Computed values

1. Ga2Al2SnO8 (C2/m), +2% biaxial strain in the (001) plane: GGA-PBEsol lattice constant a 12.11 Å, lattice constant b 3.100 Å, lattice constant c 9.446 Å, density 4.964 g/cm³, mean distance to the nearest neighbour 1.885 Å, shortest distance from Al to its first shell of neighbours 1.893 Å
2. orthorhombic TiNbO$_4$ (Cmmm, #65), under uniaxial strain of +3% in the [001] direction: GGA-PBE lattice constant a 6.632 Å, lattice constant b 6.740 Å, lattice constant c 3.077 Å, density 4.944 g/cm³, mean distance to the nearest neighbour 2.015 Å, shortest distance from O to its first shell of neighbours 2.010 Å
3. tetragonal MnS (I$\bar{4}$m2, #119): GGA-PBE lattice constant a 3.919 Å, lattice constant c 5.376 Å, density 3.499 g/cm³, mean distance to the nearest neighbour 2.376 Å [observed: MnS (α, cubic, Fm-3m): density 4 g/cm³ (298 K)]
4. monoclinic indium gallium aluminum oxide InGaAl2O6 (Cm), -2% (010) biaxial strain: GGA-PBEsol lattice constant a 12.19 Å, lattice constant b 3.125 Å, lattice constant c 5.721 Å, density 5.223 g/cm³, mean distance to the nearest neighbour 1.814 Å, shortest distance from Ga to its first shell of neighbours 1.946 Å
5. tetragonal SrSnO$_2$S (P4/mmm, #123), P = 3 GPa: GGA-PBEsol lattice constant a 4.074 Å, lattice constant c 4.957 Å, density 5.458 g/cm³, mean distance to the nearest neighbour 2.294 Å
6. rhombohedral InF$_3$ (R$\bar{3}$c, #167): r²SCAN lattice constant a 5.246 Å, lattice constant c 14.71 Å, density 4.884 g/cm³, mean distance to the nearest neighbour 2.083 Å, shortest distance from F to its first shell of neighbours 2.083 Å, longest distance from F to its first shell of neighbours 2.083 Å [observed: a = 5.419, c = 14.43 Å (VF3 type), density 4.39 g/cm³ (hexagonal, 298 K)]
7. orthorhombic Ba$_2$SrTi$_3$O$_9$ (Amm2, #38): GGA-PBEsol lattice constant a 3.935 Å, lattice constant b 5.607 Å, lattice constant c 16.84 Å, density 5.808 g/cm³, mean distance to the nearest neighbour 2.070 Å, shortest distance from O to its first shell of neighbours 1.875 Å
8. CsCl-type MgAg: GGA-PBEsol lattice constant a 3.283 Å, density 6.202 g/cm³, mean distance to the nearest neighbour 2.843 Å [observed: a = 3.305 Å (CsCl type (B2)), density 6.033 g/cm³ (beta', single crystal, 300 K)]
9. ScTaPd6 (P4/mmm), +1.5% uniaxial strain along [110]: GGA-PBEsol lattice constant a 3.947 Å, lattice constant c 7.809 Å, density 11.80 g/cm³, mean distance to the nearest neighbour 2.743 Å, shortest distance from Ta to its first shell of neighbours 2.735 Å, longest distance from Ta to its first shell of neighbours 2.814 Å
10. Ti2Ni2GeSi (Pmn21): LDA lattice constant a 3.634 Å, lattice constant b 6.096 Å, lattice constant c 6.952 Å, density 6.767 g/cm³, mean distance to the nearest neighbour 2.376 Å
11. orthorhombic GeS (Pnma, #62), under uniaxial strain of -1% in the [001] direction: rev-vdW-DF2 lattice constant a 10.58 Å, lattice constant b 3.701 Å, lattice constant c 4.234 Å, density 4.195 g/cm³, mean distance to the nearest neighbour 2.458 Å, shortest distance from Ge to its first shell of neighbours 2.458 Å [observed: GeS (Pnma): a = 10.44, b = 3.65, c = 4.3 Å (diffraction, on the paper's own axes); unstrained GeS (orthorhombic, Pnma): density 4.24 g/cm³]
12. rock-salt BaTe (Fm-3m), -1.5% uniaxial strain along [111]: GGA-PBEsol lattice constant a 6.958 Å, density 5.224 g/cm³, mean distance to the nearest neighbour 3.479 Å, shortest distance from Te to its first shell of neighbours 3.479 Å, longest distance from Te to its first shell of neighbours 3.479 Å, mean transverse strain 0.521 % [observed: unstrained BaTe (Fm-3m): a = 6.99 Å (powder, X-ray diffraction), density 5.13 g/cm³ (298 K)]
13. rhombohedral ScSbCo$_2$O$_6$ (R3, #146): PBE+U lattice constant a 5.276 Å, lattice constant c 14.20 Å
14. SnGeSe2 (Pmc21), -3% uniaxial strain along [100]: rVV10 lattice constant a 3.959 Å, lattice constant b 4.701 Å, lattice constant c 11.52 Å, density 5.409 g/cm³, mean distance to the nearest neighbour 2.654 Å, shortest distance from Se to its first shell of neighbours 2.598 Å
15. tetragonal Cs$_2$SnPbI$_6$ (P4/mmm, #123): GGA-PBEsol lattice constant a 8.754 Å, lattice constant c 6.217 Å, density 4.716 g/cm³, mean distance to the nearest neighbour 3.340 Å
16. tetragonal ZrSe$_2$ (P4$_2$/nmc, #137): GGA-PBEsol lattice constant a 4.595 Å, lattice constant c 6.618 Å, density 5.923 g/cm³, mean distance to the nearest neighbour 2.674 Å [observed: ZrSe2 (P-3m1): density 5.47 g/cm³]
17. ScGaO3 (Pnma): r²SCAN lattice constant a 5.353 Å, lattice constant b 7.488 Å, lattice constant c 5.031 Å, density 5.358 g/cm³, mean distance to the nearest neighbour 1.987 Å
18. cubic Zr$_3$TaC$_4$ (Pm$\bar{3}$m, #221): GGA-PBEsol lattice constant a 4.606 Å, density 8.541 g/cm³, mean distance to the nearest neighbour 2.303 Å
19. rhombohedral InAlPSb (R3m, #160): GGA-PBEsol lattice constant a 4.262 Å, lattice constant c 20.76 Å, density 4.494 g/cm³, mean distance to the nearest neighbour 2.486 Å
20. β-KP$_2$BiSe$_6$: GGA-PBE lattice constant a 7.064 Å, lattice constant b 7.817 Å, lattice constant c 10.57 Å, density 4.464 g/cm³, mean distance to the nearest neighbour 2.392 Å, β of the conventional cell 92.39 °
21. tetragonal ordered GaP$_{0.2}$Sb$_{0.8}$ (P4/mmm, #123), P = 6 GPa: r²SCAN lattice constant a 3.498 Å, density 7.248 g/cm³, mean distance to the nearest neighbour 2.890 Å, longest distance from Sb to its first shell of neighbours 3.498 Å, change in volume -8.578 %
22. monoclinic Cd2SeSO8 (Pm, no. 6), +2% (001) biaxial strain: GGA-PBE lattice constant a 5.092 Å, lattice constant b 6.743 Å, lattice constant c 4.922 Å, density 4.561 g/cm³, mean distance to the nearest neighbour 1.706 Å, shortest distance from O to its first shell of neighbours 1.476 Å
23. trigonal NbMo$_2$ (P$\bar{3}$m1, #164): GGA-PBE lattice constant a 4.515 Å, lattice constant c 2.791 Å, density 9.598 g/cm³, mean distance to the nearest neighbour 2.763 Å
24. vysotskite (PdS) (P4$_2$/m, #84), P = 12 GPa: r²SCAN lattice constant a 6.295 Å, lattice constant c 6.486 Å, density 7.158 g/cm³, mean distance to the nearest neighbour 2.280 Å, shortest distance from S to its first shell of neighbours 2.277 Å, longest distance from S to its first shell of neighbours 2.308 Å [observed: PdS (PdS type, tP16, P42/m) at ambient pressure: a = 6.429, c = 6.608 Å; PdS (tetragonal, P42/m) at ambient pressure: density 6.7 g/cm³ (298 K)]
25. monoclinic ordered Sn$_{0.5}$Ge$_{0.3}$Si$_{0.2}$ (Cm, #8), -0.5% biaxial strain parallel to (001): GGA-PBE lattice constant a 14.32 Å, lattice constant b 4.336 Å, lattice constant c 10.64 Å, density 4.988 g/cm³, mean distance to the nearest neighbour 2.589 Å, shortest distance from Sn to its first shell of neighbours 2.627 Å
26. Er2MnC4 (Ibam, orthorhombic): GGA-PBE lattice constant a 7.535 Å, lattice constant b 9.445 Å, lattice constant c 5.002 Å
27. tetragonal YHfRu$_2$ (P4/mmm, #123), -1.2% biaxial strain parallel to (001): GGA-PBE lattice constant a 3.264 Å, lattice constant c 6.778 Å, density 10.80 g/cm³, mean distance to the nearest neighbour 2.825 Å, shortest distance from Y to its first shell of neighbours 2.945 Å, longest distance from Y to its first shell of neighbours 3.389 Å
28. rhombohedral Ge$_3$Si$_5$C$_5$Sn$_3$ (R3m, #160), +4.5% biaxial strain parallel to (0001): GGA-PBE lattice constant a 3.754 Å, lattice constant c 70.70 Å, density 4.472 g/cm³, mean distance to the nearest neighbour 2.129 Å, shortest distance from C to its first shell of neighbours 1.896 Å, longest distance from C to its first shell of neighbours 2.277 Å
29. AlB2N3 (Cm), -2.4% biaxial strain in the (001) plane: rev-vdW-DF2 lattice constant a 4.531 Å, lattice constant b 7.750 Å, lattice constant c 3.185 Å, density 2.853 g/cm³, mean distance to the nearest neighbour 1.502 Å, shortest distance from Al to its first shell of neighbours 1.819 Å
30. In2GaAlO6 (R3), +0.75% uniaxial strain along [0001]: GGA-PBE lattice constant a 5.223 Å, lattice constant c 14.34 Å, density 6.211 g/cm³, mean distance to the nearest neighbour 1.986 Å, shortest distance from In to its first shell of neighbours 2.127 Å, longest distance from In to its first shell of neighbours 2.328 Å
31. trigonal In$_3$GaTeSe$_3$ (P3m1, #156), under uniaxial strain of +2% in the [0001] direction: PBE+D3(BJ) lattice constant a 4.036 Å, lattice constant c 17.07 Å, density 5.370 g/cm³, mean distance to the nearest neighbour 2.657 Å, shortest distance from Ga to its first shell of neighbours 2.629 Å, longest distance from Ga to its first shell of neighbours 2.673 Å
32. wurtzite GaBi, P = 2 GPa: r²SCAN lattice constant a 4.415 Å, lattice constant c 7.274 Å, density 7.537 g/cm³, mean distance to the nearest neighbour 2.709 Å, mean distance from the Bi site to its 4 nearest neighbours 2.712 Å